Computed values

ZrCl4 (P2/c), -1.2% biaxial strain in the (010) plane by HSE06@PBE → theoretical smallest direct gap 5.197 eV
B1 PbS, +2.4% [001] uniaxial strain by DFT-PBEsol → volume 26 Å³ per atom [experiment: unstrained PbS (Fm-3m): volume = 25.86 Å³/atom (120 K, diffraction)]
AlCrHfC (P63mc) by PET-OMat-S (machine-learned potential) → lowest optical phonon at the zone centre (negative if imaginary) 66.72 cm⁻¹
PbZr2SiO8 (I-4) by DFT (r2SCAN) (remark: doubtful: it includes the strain energy of another functional's geometry) → formation energy -2.9 eV per atom
NiW (P4/mmm) by DFT-PBEsol → volume 13 Å³ per atom
MgCd2Zn3O6 (Cm), +2.4% biaxial strain in the (100) plane by DFT (r2SCAN) → lattice constant a 12.06 Å, lattice constant b 3.422 Å, lattice constant c 8.123 Å, density 5.556 g/cm³, mean distance to the nearest neighbour 2.020 Å, shortest distance from Cd to its first shell of neighbours 2.184 Å
ordered PdIn1.5Al0.5 (Cmmm) by PET-OMat-S (machine-learned potential) (remark: without LO-TO splitting) → highest zone-center phonon frequency 219 cm⁻¹
Ba2AlTaO6 (P4/mmm) by DFT-PBEsol → volume 13 Å³ per atom
MnNbB4 (Pmmm) by MACE-MPA-0 (machine-learned potential) → shear modulus (Hill average) 162.6 GPa, Young's modulus (Hill average) 387.6 GPa
ordered Ge0.2Si0.8 (Cm) by PBE0@PBE → theoretical smallest direct gap 2.137 eV
YB6 (Pm-3m) by DFT-PBEsol → density 3.768 g/cm³, mean distance to the nearest neighbour 1.817 Å, lattice constant a 4.077 Å, mean distance from the Y site to its 24 nearest neighbours 2.995 Å [experiment: density = 3.7 g/cm³, a = 4.103 Å (CaB6 type, polycrystal, prepared from elements)]
Bi2Cu3Ag3 (Pmm2) by AM05 → formation energy 0.2 eV per atom
Al3PAsSb (P3m1) by LAK → hole mass (harmonic mean over directions) 0.272 m_e
MnBiO3 (R3) by DFT (r2SCAN) (remark: not the ground state; doubtful: the cells may differ in a second way, such as a distortion that only some of them made, so their differences needn't come from the stated change) → theoretical band gap 0.5 eV [experiment: MnBiO3 (monoclinic distorted perovskite, C2/c): band gap = 0.9 eV (powder, soft X-ray emission and absorption)]
Au4Ag5Sn3 (P3m1), -1.2% biaxial strain in the (0001) plane by DFT-PBEsol → volume 18 Å³ per atom
CaCu5-type LaCo5 (P6/mmm) by DFT-PBEsol → density of states within about 0.2 eV of the Fermi level 1.589 states/eV per atom, spin polarisation near the Fermi level -79.93 %, largest spin moment on one atom 1.450 μB [experiment: ordered moment = 1.76 μB (for Co, 293 K, time-of-flight neutron powder diffraction)]